Calculations on YPdGa (#189) with DFT-PBEsol yield a volume of 19.1 Å^3/atom.
With rVV10, we obtain for C16H24Br4CuN2 (#5) a volume of 11.1 Å^3/atom.
Calculations on CsNaBr2 (#129) with PET-OMAD-S (machine-learned potential) yield a volume of 37.5 Å^3/atom.
With PET-OMAD-S (machine-learned potential), we obtain for HfZrGe2As2 (P4mm) a volume of 18.2 Å^3/atom.
Calculations on Sn4S5Se2Te (P3m1) with rev-vdW-DF2 yield a volume of 24.8 Å^3/atom.
Calculations on HgZnSeTe (R3m) with DFT (r2SCAN) yield a volume of 29.0 Å^3/atom.
Calculations on Zr3TiBi4 (#156) with SevenNet-l3i5 (machine-learned potential) yield a volume of 25.8 Å^3/atom.
With hybrid DFT (HSE06), we obtain for Cd3Be2Se4Te (Imm2) a volume of 24.5 Å^3/atom.
Calculations on Y2WCo2 (Immm) with PET-OMat-S (machine-learned potential) yield a volume of 18.8 Å^3/atom.
Calculations on SiO2 (#19) ((010) plane strained biaxially by +2%) with non-SCC DFTB (tight binding) yield a volume of 14.1 Å^3/atom. When unstrained SiO2 (P3221) is measured, the volume is 12.56 Å³/atom (diffraction).
With HSE12, we obtain for MoMnFeGa (F-43m) a volume of 12.1 Å^3/atom.
Calculations on C6F4I2 (#14) (external pressure of 1.5 GPa) with rVV10 yield a volume of 15.9 Å^3/atom. In the lab, C6F4I2 (P21/c) at ambient pressure shows a volume of 17.39 Å³/atom (180 K, diffraction).
With DFT-PBEsol, we obtain for Au4In3Sb (#13) (remark: doubtful: it relaxed to a cell whose proportions differ from the given one's by over 8%) a volume of 21.2 Å^3/atom.
Calculations on CsSn2Br5 (#140) with CHGNet 0.3.0 (machine-learned potential) yield a volume of 38.5 Å^3/atom. Experiment gives it a volume of 34.36 Å³/atom (diffraction).
With hybrid DFT (HSE06), we obtain for Ta4AlGe (#97) a volume of 16.8 Å^3/atom.
Calculations on RuPd3Ni2Si3 (#38) with DFT-PBEsol yield a volume of 12.8 Å^3/atom.
Calculations on Cu3PSe4 (#31) with AM05 yield a volume of 20.8 Å^3/atom. Experimentally, it has a volume of 20.39 Å³/atom (diffraction).
Calculations on Cu3Ta13 (#38) with hybrid DFT (HSE06) yield a volume of 17.1 Å^3/atom.
With SOGGA11, we obtain for NbTi2Si2C5 (P3m1) a volume of 12.2 Å^3/atom.
Calculations on SnY4S7 (#164) with vdW-DF-cx yield a volume of 24.8 Å^3/atom.
Calculations on MgHg5Se6 (R32) with SevenNet-l3i5 (machine-learned potential) yield a volume of 29.9 Å^3/atom.
With DFT-PBEsol, we obtain for Ti5Cu7 (#164) a volume of 13.6 Å^3/atom.
Calculations on Pd2Sn3 (#194) ((10-10) plane strained biaxially by -1.5%) with DFT-PBEsol yield a volume of 20.9 Å^3/atom.
With vdW-DF-C09, we obtain for HfTiVS6 (P312) a volume of 18.7 Å^3/atom.